Calculated properties

compound  space group  case  observed  theory  remark  result
ZnPd$_{2}$Ta  -  film, in (110) orientation,, about 8 Å thick  -  GGA-PBEsol  -  cell parameter a 3.980 Å; b-axis lattice constant 7.437 Å; average nearest-neighbor distance 2.654 Å; thickness t measured between outermost atomic centres 6.201 Å
chalcopyrite copper gallium ditelluride  -  substitutional Li impurity at the Ga site, 1 in 8  -  r2SCAN meta-GGA  -  cell parameter a 6.004 Å; lattice parameter c 12.11 Å; ⟨d⟩ from the doped site to its 4 NNs 2.673 Å; atomic volume change ΔΩ/Ω$_{0}$ -0.220 %
B1 cadmium(II) selenide  -  substitutional Bi impurity at the Cd site, 1 in 16  -  GGA-PBEsol  -  cell parameter a 5.657 Å; ⟨d⟩ from the doped site to its 6 NNs 2.879 Å; atomic volume change ΔΩ/Ω$_{0}$ 1.559 %
AlAu  Pnma  -  -  r2SCAN meta-GGA  doubtful: the k-mesh, or the interpolation on it, may be too coarse  cell parameter a 6.224 Å; b-axis lattice constant 3.540 Å; lattice parameter c 6.254 Å
stannite-type SnHgCu$_{2}$Se$_{4}$  -  substitutional Hf impurity at the Cu site, 1 in 8  -  r2SCAN meta-GGA  -  cell parameter a 5.907 Å; lattice parameter c 11.85 Å; ⟨d⟩ from the doped site to its 4 NNs 2.533 Å; atomic volume change ΔΩ/Ω$_{0}$ 4.616 %
AlZr$_{4}$N$_{3}$  P6$_{3}$/mmc  -  -  r2SCAN meta-GGA  -  cell parameter a 3.239 Å; lattice parameter c 25.04 Å
double perovskite ReZnBa$_{2}$O$_{6}$  -  substitutional Sr impurity at the Ba site, 1 in 8  -  r2SCAN meta-GGA  -  cell parameter a 8.078 Å; ⟨d⟩ from the doped site to its 12 NNs 2.824 Å; atomic volume change ΔΩ/Ω$_{0}$ -0.807 %
GaIn$_{2}$Se$_{3}$  C2/m  -  -  r2SCAN+D3(BJ)  -  cell parameter a 11.23 Å; b-axis lattice constant 3.973 Å; lattice parameter c 14.88 Å
MgHfN2  I41/amd  Ca substituting for Mg, 25% Ca  -  HSE06 hybrid DFT  -  cell parameter a 4.450 Å; lattice parameter c 9.274 Å; ⟨d⟩ from the doped site to its 6 NNs 2.356 Å; atomic volume change ΔΩ/Ω$_{0}$ 4.130 %
hexagonal trinickel nitride  -  substitutional Sn impurity at the Ni site, 1 in 18  -  r2SCAN meta-GGA  -  cell parameter a 4.672 Å; lattice parameter c 4.255 Å; ⟨d⟩ from the doped site to its 2 NNs 2.414 Å; atomic volume change ΔΩ/Ω$_{0}$ 5.488 %
K2NaFeO3  Cmme  S substituting for O (next to 1 Fe), 1 in 12  -  HSE06 hybrid DFT  -  cell parameter a 6.258 Å; b-axis lattice constant 11.13 Å; lattice parameter c 6.851 Å; average distance from the dopant atom to the nearest neighboring atom 2.300 Å; atomic volume change ΔΩ/Ω$_{0}$ 4.113 %
Mg2GeO4  Fd-3m  -  a = 8.225 Å (spinel), density = 4.389 g/cm³ (spinel, single crystal, 298 K)  GGA-PBEsol  -  cell parameter a 8.260 Å; crystallographic density D$_{x}$ 4.366 g/cm³; average nearest-neighbor distance 1.868 Å; average distance from Mg to its 6 nearest neighbors 2.064 Å
AsP  P2$_{1}$/m  substitutional Ge impurity at the As site, 1 in 16  -  rVV10  -  cell parameter a 4.395 Å; b-axis lattice constant 3.498 Å; lattice parameter c 6.102 Å; ⟨d⟩ from the doped site to its 3 NNs 2.529 Å; atomic volume change ΔΩ/Ω$_{0}$ -0.701 %
ZrInAgTe$_{3}$  P2$_{1}$/m  -  -  GGA-PBEsol  -  cell parameter a 8.741 Å; b-axis lattice constant 4.082 Å; lattice parameter c 9.899 Å; crystallographic density D$_{x}$ 6.891 g/cm³; average nearest-neighbor distance 2.887 Å; lattice parameter β (conventional cell) 108.0 degrees
β-beryllium monoxide  -  -  a = 4.75, c = 2.74 Å (β, high-temperature phase, prepared at 2100 C, X-ray diffraction), density = 2.69 g/cm³ (rutile, high-temperature form, above about 2050 C)  HSE06 hybrid DFT  -  cell parameter a 4.601 Å; lattice parameter c 2.679 Å; crystallographic density D$_{x}$ 2.929 g/cm³; average nearest-neighbor distance 1.613 Å; average distance from O to its 4 nearest neighbors 1.640 Å
MnP-type palladium monogermanide  -  -  a = 5.782, b = 3.481, c = 6.259 Å (diffraction, on the paper's own axes)  r2SCAN meta-GGA  -  cell parameter a 5.750 Å; b-axis lattice constant 3.578 Å; lattice parameter c 6.275 Å; crystallographic density D$_{x}$ 9.212 g/cm³; average nearest-neighbor distance 2.492 Å; minimum atomic pair distance r$_{min}$ 2.492 Å
Zr$_{5}$Si$_{3}$  Fmmm  -  -  r2SCAN meta-GGA  -  cell parameter a 9.897 Å; b-axis lattice constant 9.900 Å; lattice parameter c 12.48 Å
Pt$_{2}$MoSi$_{2}$Ge  -  film, in (010) orientation,, about 9 Å thick (on the ordered crystal's own axes)  -  GGA-PBEsol  -  cell parameter a 3.512 Å; b-axis lattice constant 5.517 Å; average nearest-neighbor distance 2.429 Å; thickness t measured between outermost atomic centres 7.759 Å
ZrTiNi2Ge2  R3m  -  -  r2SCAN meta-GGA  -  cell parameter a 4.055 Å; lattice parameter c 19.95 Å
Al$_{3}$PdLa$_{3}$Si$_{2}$  P31m  -  -  r2SCAN meta-GGA  -  cell parameter a 7.217 Å; lattice parameter c 4.452 Å
GaRhMn$_{2}$  F$\bar{4}$3m  substitutional Sn impurity at the Ga site, 1 in 8  -  GGA-PBEsol  not the ground state  cell parameter a 5.967 Å; ⟨d⟩ from the doped site to its 8 NNs 2.694 Å; atomic volume change ΔΩ/Ω$_{0}$ 0.576 %
wurtzite gallium monoarsenide  -  substitutional Sb impurity at the As site, 1 in 24  -  r2SCAN meta-GGA  -  cell parameter a 4.006 Å; lattice parameter c 6.609 Å; ⟨d⟩ from the doped site to its 4 NNs 2.593 Å; atomic volume change ΔΩ/Ω$_{0}$ 1.034 %
Ni$_{2}$La$_{2}$O$_{5}$  C2/c  substitutional Cl impurity at the O site (4-fold site), 1 in 20  -  r2SCAN meta-GGA  -  cell parameter a 7.909 Å; b-axis lattice constant 7.824 Å; lattice parameter c 7.677 Å; ⟨d⟩ from the doped site to its 2 NNs 2.182 Å; atomic volume change ΔΩ/Ω$_{0}$ 4.286 %
SnPb$_{4}$S$_{5}$  C2/m  -  -  r2SCAN meta-GGA  -  cell parameter a 13.94 Å; b-axis lattice constant 4.203 Å; lattice parameter c 10.29 Å; crystallographic density D$_{x}$ 7.009 g/cm³; average nearest-neighbor distance 2.950 Å; lattice parameter β (conventional cell) 119.5 degrees